Computed values

cassiterite (tin(IV) oxide) by rigid-ion Morse (force field) → volume 12.0 Å³/atom; vs observed: volume = 11.92 Å³/atom (diffraction)
tetragonal ordered In0.5Ga0.25Al0.25As [P-4m2] by r2SCAN → volume 25.5 Å³/atom
orthorhombic ordered Mg0.25Zn0.25Cd0.5Te [Pmm2], SL with (m, n) = (2, 2) by PET-OMat-S (machine-learned potential) → volume 34.1 Å³/atom
CuAu-ordered GaP0.5As0.5 by PBEsol → volume 21.3 Å³/atom
trigonal LiAg [P-3m1], SL with (m, n) = (3, 3) by PET-OMat-S (machine-learned potential) → volume 17.9 Å³/atom; vs observed: LiAg (Pm-3m): volume = 15.90 Å³/atom (diffraction)
SnPbSeTe [P21/m], 2 + 2 superlattice by PET-OMAD-S (machine-learned potential) → volume 29.7 Å³/atom
tetragonal CaLaBi [I4/mmm], SL with (m, n) = (1, 1) by PBEsol → volume 32.4 Å³/atom
hexagonal FeNiGe by PET-OMat-S (machine-learned potential) → volume 12.1 Å³/atom
trigonal H2Cd2O2BrCl [P3m1], SL with (m, n) = (1, 1) by SevenNet-l3i5 (machine-learned potential) → volume 16.6 Å³/atom
orthorhombic BaSrZrSnO6 [Pmm2], SL with (m, n) = (2, 2) by rigid-ion Morse (force field) → volume 14.2 Å³/atom
trigonal ordered CdTe0.25S0.25Se0.5 [P3m1], SL with (m, n) = (1, 1) by PET-OMat-S (machine-learned potential) → volume 30.4 Å³/atom
cubic perovskite cesium cadmium tribromide by PBEsol+D3 → volume 31.9 Å³/atom; vs observed: volume = 30.28 Å³/atom (diffraction)
A-lanthanum sesquioxide by PBEsol → volume 15.9 Å³/atom; vs observed: La2O3 (Ia-3): volume = 18.62 Å³/atom (diffraction)
tetragonal ordered TiTa0.5Nb0.5Ru2 [P4/mmm], SL with (m, n) = (1, 1) by MACE-MPA-0 (machine-learned potential) → volume 15.2 Å³/atom
monoclinic ordered Na2Si0.5Ge0.5O3 [Cm], SL with (m, n) = (2, 2) by PBE+D3 → volume 13.6 Å³/atom
monoclinic AlGaNP [Pm], SL with (m, n) = (2, 2) by PBE → volume 15.7 Å³/atom